Simulation summary

1. trigonal MoTi₂SiC₄ (P3m1): PET-OMat-S (machine-learned potential) formation energy 0.0 eV per atom
2. 1T-ZrS2 (P-3m1): r2SCAN+D3(BJ) (remark: without LO-TO splitting) top zone-centre optical mode 330 cm⁻¹; vs observed: highest zone-centre phonon = 334 cm⁻¹ (1T trigonal, 300 K, micro-Raman spectroscopy)
3. tetragonal YRuSi (P4/nmm), with the lattice vectors of YFeSi: DFT (r2SCAN) (remark: without LO-TO splitting) top zone-centre optical mode 391 cm⁻¹
4. Co2SnGe2 (P-3m1): SCAN formation energy 0.0 eV per atom